1. AlPbF$_{5}$ [P2$_{1}$/m]: r²SCAN, at 0 K, by one route spontaneous polarisation 0.0 μC/cm²
2. PtSiS [Pmn21]: r2SCAN static dielectric constant 18.1
3. LiGeON [Pca21], element: N: r2SCAN field gradient Vzz at N -5.84 10²¹ V/m², asymmetry η of the gradient at N 0.04, quadrupole coupling of ¹⁴N 2.888 MHz, frequency of ¹⁴N's highest NQR line 2.196 MHz
4. Zn$_{4}$B$_{6}$O$_{13}$ [I-43m]: r2SCAN magnetic moment 0.00 μB/atom
5. Tc$_{3}$ThC [Pm-3m]: r2SCAN volume 15.3 Å³/atom
6. P$_{8}$S$_{3}$ [R3]: r²SCAN+rVV10 with independent particles and HSE06's gap, where absorption reaches 1 per μm photon energy at which absorption reaches 1 per μm 2.71 eV
7. ZrMgN$_{2}$ [I4$_{1}$/amd]: r2SCAN volume 11.4 Å³/atom
8. Zn$_{4}$Hg$_{3}$ [R-3m]: r2SCAN volume 20.2 Å³/atom
9. TaCu$_{2}$LiTe$_{4}$ [P-42m]: r2SCAN density 5.87 g/cm³, energy above competing phases 14 meV/atom, cohesive energy 3.78 eV/atom
10. Li3WO3N [Pmn21]: r2SCAN lattice thermal conductivity in its best direction at 300 K by the Boltzmann equation in r2SCAN 16.26 W/(m K), free path beyond which half of the heat is carried at 300 K by the Boltzmann equation in r2SCAN 58.8 nm, mean lattice thermal conductivity with one isotope of each element at 300 K by the Boltzmann equation in r2SCAN 12.93 W/(m K), share of the heat-carrying phonons' scattering that is by four-phonon collisions at 300 K by the Boltzmann equation in r2SCAN 6 %
11. CaCd(SeCN)4 [P-1]: r2SCAN static dielectric constant 8.4
12. LiCdInSe3 [Cm]: r²SCAN+rVV10 volume 26.6 Å³/atom
13. ZrBaNa$_{2}$S$_{4}$ [I-42d]: r2SCAN calculated band gap 3.05 eV
14. SnMgK$_{2}$S$_{4}$ [P2/m]: r2SCAN electronic permittivity by r2SCAN 4.84
15. tetragonal InTlSe$_{2}$, temperature: 600, doping: 19: a relaxation time of 10 fs in r²SCAN with spin-orbit coupling peak power factor with electrons at 600 K for 10 fs 12.1 μW/(cm K²), peak power factor with holes at 600 K for 10 fs 9.2 μW/(cm K²)
16. InCu$_{4}$Dy [F-43m]: r2SCAN (remark: 4f moments left out) magnetic moment 0.00 μB/atom
17. Re$_{2}$CaP$_{2}$ [I4/mmm]: r2SCAN (remark: the magnetic order is undecided) magnetic moment 0.09 μB/atom
18. Hf(SCN)2S [C2/m]: r²SCAN, of the electrons alone, at long wavelengths birefringence 0.368, refractive index 2.178
19. Ta3Te2 [I4/mmm]: r²SCAN+rVV10, from the Fermi surface mean plasma frequency 4.27 eV
20. chalcopyrite ZnSiP$_{2}$: HSE06 calculated least direct gap 1.98 eV [experimental value: smallest direct gap = 2.96 eV (chalcopyrite, 298 K, at Gamma)]
21. NiLuGe$_{2}$Si [Cmmm]: r²SCAN, from the Fermi surface mean plasma frequency 4.35 eV
22. Mn$_{2}$NaSbSe [I4mm]: HSE06 calculated least direct gap 1.33 eV
23. L12 TiIr3 [Pm-3m]: PBEsol resistivity at 300 K of a square wire 8 nm wide 22.7 μΩ cm
24. NiAc [P6$_{3}$/mmc]: isotropic Eliashberg theory in PBEsol superconducting temperature by isotropic Eliashberg theory 0.5 K
25. CuYOS [Cmme]: r²SCAN+D4 density 5.20 g/cm³
26. AgSe [R-3m]: r²SCAN+rVV10 formation energy 0.03 eV/atom
27. AlGaS$_{3}$ [Cc]: r²SCAN+rVV10 electron effective mass 0.58 m_e
28. AlPBr$_{5}$Cl$_{3}$ [R3]: r²SCAN+D4 magnetic moment 0.00 μB/atom
29. PdMgSe [F-43m]: r²SCAN+rVV10 volume 18.8 Å³/atom
30. CsICl$_{2}$ [R-3m]: r²SCAN+rVV10 calculated band gap 2.46 eV
31. monoclinic Ga$_{2}$Se$_{3}$: r²SCAN, of the electrons alone, at long wavelengths refractive index 2.634, birefringence 0.081 [experimental value: Ga2Se3 (F-43m): refractive index = 2.7 (Wemple-DiDomenico fit to the index from reflectance below the gap)]
32. CsScO2 [Pna21]: r²SCAN+rVV10 magnetic moment 0.00 μB/atom